DFT results

| Crystal | Symmetry | Case | Theory | Remark | Result | experiment |
|---|---|---|---|---|---|---|
| La2Ir2O7 | Imma | - | DFT (r2SCAN) | - | shear elastic modulus 71 GPa; Young's modulus E 190 GPa | - |
| Hf4 La3 O24 Rb1 Sb2 Te2 | P1 | - | DFT (r2SCAN) | - | bulk modulus B0 147 GPa | - |
| CsBaVO4 | Pnma | - | DFT (r2SCAN) | - | formation energy per atom -2.86 eV per atom | - |
| cesium palladium iodide (Cs8PdI6) | P4/mmm | - | hybrid DFT (HSE06) | - | calculated VBM–CBM gap 1.17 eV | - |
| KLi8CuCo5Si5O20 | Pc | - | r2SCAN+U | - | net magnetic moment μ 0.00 μB per atom | - |
| B6 O12 U1 | R-3 | - | DFT (r2SCAN) | - | volume per atom 14.3 Å3/atom | - |
| Cl1 Mo1 S7 Se8 Si7 | P1 | - | r2SCAN+rVV10 | the magnetic order is undecided | net magnetic moment μ 0.12 μB per atom | - |
| calcium vanadium oxide (Ca3V5O12) | R-3c | - | PET-OMat corrected by r2SCAN+U, by classical dynamics | - | Ea for O diffusion (2% O-site vacancies, DFT-corrected MLIP-MD) 0.32 eV; log10 O self-diffusivity (or upper limit) in MD simulations with a DFT-corrected force field at T = 1200 K and 2% O-site vacancy concentration -7.19 cm²/s; log₁₀ σ_O (ionic, 1200 K, 2% of O sites vacant, value or upper limit) -1.51 log₁₀ of S/cm | - |
| mercury zinc telluride (HgZnTe2) | I-42d | (101)-oriented surface | DFT (r2SCAN) | - | surface energy σ 0.34 J/m2 | - |
| cadmium selenide (CdSe2) | Pbca | - | G0W0 with spin-orbit coupling | - | calculated VBM–CBM gap 1.47 eV | - |
| lithium thallium calcium oxide (LiTlCa2O4) | I4/mmm | - | r2SCAN+rVV10 | - | volume per atom 12.9 Å3/atom | - |
| yttrium cobalt gold boride (Y12Co35AuB24) | Cmmm | - | DFT (r2SCAN) | the magnetic order is undecided | largest atomic magnetic moment 0.77 μB; magnetic polarization J 0.02 T; magnitude of the spin polarization at the Fermi level 5 % | - |
| scandium tungsten boride (ScWB3) | Cmcm | (111)-oriented surface | DFT (r2SCAN) | - | surface energy σ 2.73 J/m2 | - |
| lithium yttrium nitride (Li3YN2) | P-3m1 | - | DFT (r2SCAN) | - | mass density 3.87 g/cm^3; energy above the convex hull of competing phases 50 meV/atom; cohesive energy per atom 3.97 eV per atom | - |
| CaZnMoO5 | C2/m | - | r2SCANh | - | volume per atom 16.8 Å3/atom | - |
| Hf3N4 | Pnma | (001) surface | DFT (r2SCAN) | - | surface energy σ 1.46 J/m2 | - |
| Al1 Be1 Cu1 Hg1 Te5 Zn1 | C2 | (11-1)-oriented surface | r2SCAN+rVV10 | - | surface energy σ 0.51 J/m2 | - |
| titanium copper germanide (Ti47CuGe48) | Pm | - | DFT (r2SCAN) | - | net magnetic moment μ 0.00 μB per atom | - |
| Na2YF5 | Cmcm | - | hybrid DFT (HSE06) | - | calculated VBM–CBM gap 8.62 eV | - |
| arsenolite (As4O6) | Fd-3m | - | a fit to the RPA's screening (on r2SCAN's bands) | - | inverse screening length 1.30 Å⁻¹ | - |
| Al16 Cu16 Pb1 S16 Te15 | P1 | - | B3LYP | - | calculated Eg^SOC 1.46 eV; mass density 4.42 g/cm^3; energy above the convex hull of competing phases 73 meV/atom | - |
| indium silicide (In3Si23) | Pm-3n | - | DFT (r2SCAN) | - | formation energy per atom 0.13 eV per atom | - |
| titanium oxide (Ti3O) | Cmmm | (201)-oriented surface | DFT (r2SCAN) | - | workfunction 3.80 eV | - |
| ZnSiN2 | I-42d | interstitial Ag | r2SCAN, against HSE06's band edges | - | deepest defect level measured from the nearest band edge 0.97 eV | - |
| KSr15Ir8Ta8O48 | P1 | temperature: 1600 | PET-MAD, by heating in classical dynamics | - | onset temperature of the first change in average crystal symmetry in MD heating runs using a universal machine-learning potential 150 K | - |
| mercury molybdenum telluride (HgMo2Te4) | P-3m1 | - | r2SCAN+rVV10 | - | volume per atom 26.7 Å3/atom | - |
| Ta2GaC MAX phase | P63/mmc | (0001)-oriented surface | DFT (r2SCAN) | on the Ta side of (0001), with the saddle 0.42 eV below the gas | r²SCAN barrier height Eb for dissociative chemisorption of gaseous H2O 0.00 eV | - |
| Dy2O3 | R-3m | - | hybrid DFT (HSE06) | 4f levels left out | calculated VBM–CBM gap 4.77 eV | Dy2O3 (Ia-3): band gap 4.9 eV (optical edge) |
| Cs2 F24 K6 Rb6 Si4 Te3 | I4mm | - | DFT (r2SCAN) | - | formation energy per atom -2.98 eV per atom | - |
| cesium lithium gallium arsenide (Cs2LiGaAs2) | Pmma | - | HSE06 with spin-orbit coupling | - | HSE06+SOC band gap 0.30 eV; signed inversion gap at the HSE06 level (positive if normal, negative if inverted) 0.57 eV | - |
| Ag2 Mg1 S6 Se2 Sn3 | R-3m | - | G0W0 with spin-orbit coupling | - | calculated VBM–CBM gap 1.28 eV | - |
| Al3 P2 Sb1 | Cmc21 | - | hybrid DFT (HSE06) | - | calculated smallest direct band-gap energy Eg,dir 2.56 eV; calculated Eg^SOC 2.08 eV | - |